Computed values

| formula | symmetry | case | measured | method | remark | result |
|---|---|---|---|---|---|---|
| tetragonal ZnBe2O3 | #119 | temperature: 300 | - | Boltzmann equation in r²SCAN | - | κ_l,avg at room temperature (r²SCAN) 46.6 W/(m K); worst-direction phonon thermal conductivity k_ph at room temperature (Boltzmann transport, r2SCAN) 27.12 W/(m K); max-to-min anisotropy ratio of the phonon thermal conductivity at room temperature from r²SCAN BTE calculations 2.08; mean relative phonon linewidth at room temperature (BTE, r2SCAN) 0.62 %; relative coherence contribution to the lattice thermal conductivity at room temperature (BTE, r2SCAN) 0.41 % |
| LuAlTeO6 | P312 | temperature: 300 | - | Boltzmann equation in r²SCAN | - | κ_l,avg at room temperature (r²SCAN) 13.1 W/(m K); worst-direction phonon thermal conductivity k_ph at room temperature (Boltzmann transport, r2SCAN) 11.48 W/(m K); max-to-min anisotropy ratio of the phonon thermal conductivity at room temperature from r²SCAN BTE calculations 1.21; mean relative phonon linewidth at room temperature (BTE, r2SCAN) 0.81 %; relative coherence contribution to the lattice thermal conductivity at room temperature (BTE, r2SCAN) 1.10 % |
| tetragonal aluminum orthoniobate | #109 | temperature: 300 | AlNbO4 (C2/m): thermal conductivity 2 W/(m K) (polycrystal, 90.6% dense, 298 K, laser flash with DSC heat capacity) | Boltzmann equation in r²SCAN | - | κ_l,avg at room temperature (r²SCAN) 6.4 W/(m K); worst-direction phonon thermal conductivity k_ph at room temperature (Boltzmann transport, r2SCAN) 5.28 W/(m K); max-to-min anisotropy ratio of the phonon thermal conductivity at room temperature from r²SCAN BTE calculations 1.31; mean relative phonon linewidth at room temperature (BTE, r2SCAN) 3.53 %; relative coherence contribution to the lattice thermal conductivity at room temperature (BTE, r2SCAN) 10.48 % |
| rhombohedral Nd6WO12 | #148 | temperature: 300 | - | Boltzmann equation in r²SCAN | - | κ_l,avg at room temperature (r²SCAN) 3.87 W/(m K); worst-direction phonon thermal conductivity k_ph at room temperature (Boltzmann transport, r2SCAN) 3.54 W/(m K); max-to-min anisotropy ratio of the phonon thermal conductivity at room temperature from r²SCAN BTE calculations 1.27; mean relative phonon linewidth at room temperature (r2SCAN) 2.7 %; relative coherence contribution to the lattice thermal conductivity at room temperature (BTE, r2SCAN) 11.12 % |
| HfZr2TiO8 | P-1 | temperature: 300 | - | Boltzmann equation in r²SCAN | - | κ_l,avg at room temperature (r²SCAN) 6.21 W/(m K); worst-direction phonon thermal conductivity k_ph at room temperature (Boltzmann transport, r2SCAN) 5.37 W/(m K); max-to-min anisotropy ratio of the phonon thermal conductivity at room temperature from r²SCAN BTE calculations 1.26; mean relative phonon linewidth at room temperature (r2SCAN) 2.1 %; relative coherence contribution to the lattice thermal conductivity at room temperature (BTE, r2SCAN) 11.33 % |
| orthorhombic Cu3NiPd2O6 | #53 | temperature: 300 | - | Boltzmann equation in r²SCAN | without scattering by spins | κ_l,avg at room temperature (r²SCAN) 45.3 W/(m K); worst-direction phonon thermal conductivity k_ph at room temperature (Boltzmann transport, r2SCAN) 36.37 W/(m K); max-to-min anisotropy ratio of the phonon thermal conductivity at room temperature from r²SCAN BTE calculations 1.37 |
| monoclinic IrPtP3S | #4 | temperature: 300 | - | Boltzmann equation in r²SCAN | - | κ_l,avg at room temperature (r²SCAN) 47.9 W/(m K); worst-direction phonon thermal conductivity k_ph at room temperature (Boltzmann transport, r2SCAN) 45.40 W/(m K); max-to-min anisotropy ratio of the phonon thermal conductivity at room temperature from r²SCAN BTE calculations 1.11; mean relative phonon linewidth at room temperature (BTE, r2SCAN) 0.19 %; relative coherence contribution to the lattice thermal conductivity at room temperature (BTE, r2SCAN) 0.09 % |
| spinel MnIn2O4 | - | temperature: 300 | - | Boltzmann equation in r²SCAN | without scattering by spins | κ_l,avg at room temperature (r²SCAN) 18.6 W/(m K); worst-direction phonon thermal conductivity k_ph at room temperature (Boltzmann transport, r2SCAN) 18.60 W/(m K); max-to-min anisotropy ratio of the phonon thermal conductivity at room temperature from r²SCAN BTE calculations 1.00 |
| trigonal ScAlTeO6 | #149 | temperature: 300 | - | Boltzmann equation in r²SCAN | - | κ_l,avg at room temperature (r²SCAN) 14.3 W/(m K); worst-direction phonon thermal conductivity k_ph at room temperature (Boltzmann transport, r2SCAN) 11.83 W/(m K); max-to-min anisotropy ratio of the phonon thermal conductivity at room temperature from r²SCAN BTE calculations 1.31; mean relative phonon linewidth at room temperature (BTE, r2SCAN) 0.86 %; relative coherence contribution to the lattice thermal conductivity at room temperature (BTE, r2SCAN) 1.30 % |
| chalcopyrite beryllium silicon nitride | - | temperature: 300 | - | Boltzmann equation in r²SCAN | - | κ_l,avg at room temperature (r²SCAN) 179.0 W/(m K); worst-direction phonon thermal conductivity k_ph at room temperature (Boltzmann transport, r2SCAN) 166.31 W/(m K); max-to-min anisotropy ratio of the phonon thermal conductivity at room temperature from r²SCAN BTE calculations 1.23; mean relative phonon linewidth at room temperature (BTE, r2SCAN) 0.10 %; relative coherence contribution to the lattice thermal conductivity at room temperature (BTE, r2SCAN) 0.00 % |
| orthorhombic CrMoN4 | #59 | temperature: 300 | - | Boltzmann equation in r²SCAN | - | κ_l,avg at room temperature (r²SCAN) 99.9 W/(m K); worst-direction phonon thermal conductivity k_ph at room temperature (Boltzmann transport, r2SCAN) 82.94 W/(m K); max-to-min anisotropy ratio of the phonon thermal conductivity at room temperature from r²SCAN BTE calculations 1.35; mean relative phonon linewidth at room temperature (BTE, r2SCAN) 0.24 %; relative coherence contribution to the lattice thermal conductivity at room temperature (BTE, r2SCAN) 0.15 % |
| beta-potassium silyl | - | temperature: 300 | - | Boltzmann equation in r²SCAN | - | κ_l,avg at room temperature (r²SCAN) 1.63 W/(m K); worst-direction phonon thermal conductivity k_ph at room temperature (Boltzmann transport, r2SCAN) 1.47 W/(m K); max-to-min anisotropy ratio of the phonon thermal conductivity at room temperature from r²SCAN BTE calculations 1.19; mean relative phonon linewidth at room temperature (BTE, r2SCAN) 7.80 %; relative coherence contribution to the lattice thermal conductivity at room temperature (BTE, r2SCAN) 18.55 % |
| zinc-blende MgSe | F-43m | temperature: 300 | - | Boltzmann equation in r²SCAN | - | κ_l,avg at room temperature (r²SCAN) 26.9 W/(m K); worst-direction phonon thermal conductivity k_ph at room temperature (Boltzmann transport, r2SCAN) 26.93 W/(m K); max-to-min anisotropy ratio of the phonon thermal conductivity at room temperature from r²SCAN BTE calculations 1.00; mean relative phonon linewidth at room temperature (BTE, r2SCAN) 0.74 %; relative coherence contribution to the lattice thermal conductivity at room temperature (BTE, r2SCAN) 0.65 % |
| chalcopyrite zinc germanium diarsenide | - | temperature: 300 | thermal conductivity 11.3 W/(m K) (298 K) | Boltzmann equation in r²SCAN | - | κ_l,avg at room temperature (r²SCAN) 19.6 W/(m K); worst-direction phonon thermal conductivity k_ph at room temperature (Boltzmann transport, r2SCAN) 19.37 W/(m K); max-to-min anisotropy ratio of the phonon thermal conductivity at room temperature from r²SCAN BTE calculations 1.04; mean relative phonon linewidth at room temperature (BTE, r2SCAN) 0.69 %; relative coherence contribution to the lattice thermal conductivity at room temperature (BTE, r2SCAN) 1.20 % |
| Ca2LaTaO6 | P21 | temperature: 300 | - | Boltzmann equation in r²SCAN | - | κ_l,avg at room temperature (r²SCAN) 2.01 W/(m K); worst-direction phonon thermal conductivity k_ph at room temperature (Boltzmann transport, r2SCAN) 1.99 W/(m K); max-to-min anisotropy ratio of the phonon thermal conductivity at room temperature from r²SCAN BTE calculations 1.03; mean relative phonon linewidth at room temperature (r2SCAN) 3.9 %; relative coherence contribution to the lattice thermal conductivity at room temperature (BTE, r2SCAN) 26.67 % |
| Sr2Ge | Fm-3m | temperature: 300 | - | Boltzmann equation in r²SCAN | - | κ_l,avg at room temperature (r²SCAN) 3.62 W/(m K); worst-direction phonon thermal conductivity k_ph at room temperature (Boltzmann transport, r2SCAN) 3.62 W/(m K); max-to-min anisotropy ratio of the phonon thermal conductivity at room temperature from r²SCAN BTE calculations 1.00; mean relative phonon linewidth at room temperature (BTE, r2SCAN) 2.91 %; relative coherence contribution to the lattice thermal conductivity at room temperature (BTE, r2SCAN) 3.64 % |
| cubic Sc2WN4 | #227 | temperature: 300 | - | Boltzmann equation in r²SCAN | - | κ_l,avg at room temperature (r²SCAN) 19.1 W/(m K); worst-direction phonon thermal conductivity k_ph at room temperature (Boltzmann transport, r2SCAN) 19.15 W/(m K); max-to-min anisotropy ratio of the phonon thermal conductivity at room temperature from r²SCAN BTE calculations 1.00; mean relative phonon linewidth at room temperature (BTE, r2SCAN) 1.54 %; relative coherence contribution to the lattice thermal conductivity at room temperature (BTE, r2SCAN) 2.12 % |
| tetragonal RuBeSi | #107 | temperature: 300 | - | Boltzmann equation in r²SCAN | without scattering by electrons | κ_l,avg at room temperature (r²SCAN) 26.3 W/(m K); worst-direction phonon thermal conductivity k_ph at room temperature (Boltzmann transport, r2SCAN) 24.42 W/(m K); max-to-min anisotropy ratio of the phonon thermal conductivity at room temperature from r²SCAN BTE calculations 1.12 |
| monoclinic ZrSnO4 | #13 | temperature: 300 | - | Boltzmann equation in r²SCAN | - | κ_l,avg at room temperature (r²SCAN) 12.8 W/(m K); worst-direction phonon thermal conductivity k_ph at room temperature (Boltzmann transport, r2SCAN) 10.25 W/(m K); max-to-min anisotropy ratio of the phonon thermal conductivity at room temperature from r²SCAN BTE calculations 1.40; mean relative phonon linewidth at room temperature (BTE, r2SCAN) 1.33 %; relative coherence contribution to the lattice thermal conductivity at room temperature (BTE, r2SCAN) 2.94 % |
| rhombohedral ScAlF6 | #148 | temperature: 300 | - | Boltzmann equation in r²SCAN | - | κ_l,avg at room temperature (r²SCAN) 5.6 W/(m K); worst-direction phonon thermal conductivity k_ph at room temperature (Boltzmann transport, r2SCAN) 5.08 W/(m K); max-to-min anisotropy ratio of the phonon thermal conductivity at room temperature from r²SCAN BTE calculations 1.32; mean relative phonon linewidth at room temperature (BTE, r2SCAN) 2.19 %; relative coherence contribution to the lattice thermal conductivity at room temperature (BTE, r2SCAN) 7.58 % |
| cubic IrPS | #198 | temperature: 300 | - | Boltzmann equation in r²SCAN | - | κ_l,avg at room temperature (r²SCAN) 50.6 W/(m K); worst-direction phonon thermal conductivity k_ph at room temperature (Boltzmann transport, r2SCAN) 50.62 W/(m K); max-to-min anisotropy ratio of the phonon thermal conductivity at room temperature from r²SCAN BTE calculations 1.00; mean relative phonon linewidth at room temperature (BTE, r2SCAN) 0.18 %; relative coherence contribution to the lattice thermal conductivity at room temperature (BTE, r2SCAN) 0.12 % |
| monoclinic HfZrO3S | #14 | temperature: 300 | - | Boltzmann equation in r²SCAN | - | κ_l,avg at room temperature (r²SCAN) 4.95 W/(m K); worst-direction phonon thermal conductivity k_ph at room temperature (Boltzmann transport, r2SCAN) 3.06 W/(m K); max-to-min anisotropy ratio of the phonon thermal conductivity at room temperature from r²SCAN BTE calculations 2.01; mean relative phonon linewidth at room temperature (r2SCAN) 2.0 %; relative coherence contribution to the lattice thermal conductivity at room temperature (BTE, r2SCAN) 11.09 % |
| tetragonal Zn2SeS | #115 | temperature: 300 | - | Boltzmann equation in r²SCAN | - | κ_l,avg at room temperature (r²SCAN) 18.2 W/(m K); worst-direction phonon thermal conductivity k_ph at room temperature (Boltzmann transport, r2SCAN) 16.88 W/(m K); max-to-min anisotropy ratio of the phonon thermal conductivity at room temperature from r²SCAN BTE calculations 1.12; mean relative phonon linewidth at room temperature (BTE, r2SCAN) 1.36 %; relative coherence contribution to the lattice thermal conductivity at room temperature (BTE, r2SCAN) 0.39 % |
| Cu2BeSiSe4 | I-42m | temperature: 300 | - | Boltzmann equation in r²SCAN | - | κ_l,avg at room temperature (r²SCAN) 8 W/(m K); worst-direction phonon thermal conductivity k_ph at room temperature (Boltzmann transport, r2SCAN) 6.58 W/(m K); max-to-min anisotropy ratio of the phonon thermal conductivity at room temperature from r²SCAN BTE calculations 1.33; mean relative phonon linewidth at room temperature (BTE, r2SCAN) 1.45 %; relative coherence contribution to the lattice thermal conductivity at room temperature (BTE, r2SCAN) 1.59 % |
| zinc-blende beryllium monoxide | - | temperature: 300 | BeO (P63mc): thermal conductivity 2.5 W/(cm K) (approximate) | Boltzmann equation in r²SCAN | - | κ_l,avg at room temperature (r²SCAN) 459.0 W/(m K); worst-direction phonon thermal conductivity k_ph at room temperature (Boltzmann transport, r2SCAN) 459.08 W/(m K); max-to-min anisotropy ratio of the phonon thermal conductivity at room temperature from r²SCAN BTE calculations 1.00; mean relative phonon linewidth at room temperature (BTE, r2SCAN) 0.16 %; relative coherence contribution to the lattice thermal conductivity at room temperature (BTE, r2SCAN) 0.24 % |
| orthorhombic Ge3SiO8 | #47 | temperature: 300 | - | Boltzmann equation in r²SCAN | - | κ_l,avg at room temperature (r²SCAN) 38.8 W/(m K); worst-direction phonon thermal conductivity k_ph at room temperature (Boltzmann transport, r2SCAN) 29.89 W/(m K); max-to-min anisotropy ratio of the phonon thermal conductivity at room temperature from r²SCAN BTE calculations 1.76; mean relative phonon linewidth at room temperature (BTE, r2SCAN) 0.89 %; relative coherence contribution to the lattice thermal conductivity at room temperature (BTE, r2SCAN) 1.35 % |
| Cs3KPdPtC4 | Cm | temperature: 300 | - | Boltzmann equation in r²SCAN | - | κ_l,avg at room temperature (r²SCAN) 2.68 W/(m K); worst-direction phonon thermal conductivity k_ph at room temperature (Boltzmann transport, r2SCAN) 0.67 W/(m K); max-to-min anisotropy ratio of the phonon thermal conductivity at room temperature from r²SCAN BTE calculations 9.95; mean relative phonon linewidth at room temperature (BTE, r2SCAN) 4.14 %; relative coherence contribution to the lattice thermal conductivity at room temperature (BTE, r2SCAN) 10.35 % |
| orthorhombic ZrSn2O6 | #58 | temperature: 300 | - | Boltzmann equation in r²SCAN | - | κ_l,avg at room temperature (r²SCAN) 26.9 W/(m K); worst-direction phonon thermal conductivity k_ph at room temperature (Boltzmann transport, r2SCAN) 19.56 W/(m K); max-to-min anisotropy ratio of the phonon thermal conductivity at room temperature from r²SCAN BTE calculations 1.92; mean relative phonon linewidth at room temperature (BTE, r2SCAN) 1.11 %; relative coherence contribution to the lattice thermal conductivity at room temperature (BTE, r2SCAN) 3.50 % |
| trigonal HfTa8Pt8AuGa9 | #157 | temperature: 300 | - | Boltzmann equation in r²SCAN | - | κ_l,avg at room temperature (r²SCAN) 19.1 W/(m K); worst-direction phonon thermal conductivity k_ph at room temperature (Boltzmann transport, r2SCAN) 18.98 W/(m K); max-to-min anisotropy ratio of the phonon thermal conductivity at room temperature from r²SCAN BTE calculations 1.02; mean relative phonon linewidth at room temperature (BTE, r2SCAN) 0.30 % |
| 2H-LiNbSe2 | P63/mmc | temperature: 300 | - | Boltzmann equation in r²SCAN | - | κ_l,avg at room temperature (r²SCAN) 8.9 W/(m K); worst-direction phonon thermal conductivity k_ph at room temperature (Boltzmann transport, r2SCAN) 2.44 W/(m K); max-to-min anisotropy ratio of the phonon thermal conductivity at room temperature from r²SCAN BTE calculations 5.00; mean relative phonon linewidth at room temperature (BTE, r2SCAN) 2.13 %; relative coherence contribution to the lattice thermal conductivity at room temperature (BTE, r2SCAN) 1.09 % |
| rhombohedral MgAl2SiF12 | #148 | temperature: 300 | - | Boltzmann equation in r²SCAN | - | κ_l,avg at room temperature (r²SCAN) 5.6 W/(m K); worst-direction phonon thermal conductivity k_ph at room temperature (Boltzmann transport, r2SCAN) 5.16 W/(m K); max-to-min anisotropy ratio of the phonon thermal conductivity at room temperature from r²SCAN BTE calculations 1.27; mean relative phonon linewidth at room temperature (BTE, r2SCAN) 2.02 %; relative coherence contribution to the lattice thermal conductivity at room temperature (BTE, r2SCAN) 11.11 % |
| tetragonal CuBe2GaTe4 | #82 | temperature: 300 | - | Boltzmann equation in r²SCAN | - | κ_l,avg at room temperature (r²SCAN) 17.8 W/(m K); worst-direction phonon thermal conductivity k_ph at room temperature (Boltzmann transport, r2SCAN) 16.98 W/(m K); max-to-min anisotropy ratio of the phonon thermal conductivity at room temperature from r²SCAN BTE calculations 1.07; mean relative phonon linewidth at room temperature (BTE, r2SCAN) 0.74 %; relative coherence contribution to the lattice thermal conductivity at room temperature (BTE, r2SCAN) 0.31 % |